Simulation summary

When FeInO3 (P63/mmc) is measured, the volume is 11.67 Å³/atom (296 K, diffraction). When hexagonal FeInO3 [P63/mmc] is calculated with r2SCAN, the average volume per atom is 11.7 A^3/atom.

When Er3CuSnS7 [P63] is calculated with r2SCAN+rVV10, the average volume per atom is 20.5 A^3/atom.

When Mg2Ag6Ga [P42/mnm] is calculated with r2SCAN+rVV10, the average volume per atom is 16.9 A^3/atom.

When AgPd8Se15 [R3] is calculated with r2SCAN+rVV10, the average volume per atom is 19.8 A^3/atom.

When Ni3Ir2 [R-3m] is calculated with r2SCAN, the average volume per atom is 12.4 A^3/atom.

When BiSe2 [P21/c] (no spin) is calculated with r2SCAN, the average volume per atom is 27.9 A^3/atom.

When V7Al45 [C2/m] is calculated with r2SCAN, the average volume per atom is 15.8 A^3/atom.

We ran r2SCAN on Y2Ni2Bi [Cmmm] and found that its average volume per atom is 21.1 A^3/atom.

When ordered TbSe0.5S0.5 [R-3m] is calculated with r2SCAN, the average volume per atom is 22.7 A^3/atom.

Measurements on Y2C (R-3m) find a volume of 22.71 Å³/atom (diffraction). When yttrium hypocarbide electride is calculated with r2SCAN+rVV10, the average volume per atom is 23.0 A^3/atom.

When Sr2PdTl3 [Cm] is calculated with r2SCAN, the average volume per atom is 28.6 A^3/atom.

When TbAgSe2 [I41md] is calculated with HSE06, the average volume per atom is 25.1 A^3/atom.